Calculated properties

Crystal  Space group  Case  Theory  Result  experimental value
TiSi2-type titanium digermanide  -  -  PET-MAD-S 1.6 (machine-learned potential)  cell volume per atom 15.9 Å3/atom  volume = 15.97 Å³/atom (diffraction)
HfSSe  P3m1  +1% biaxial strain in the (0001) plane, other dimensions held  LDA  E$_{strain}$ 2.360 meV atom⁻¹; mean in-plane normal stress in the tension-positive convention 1.693 GPa  -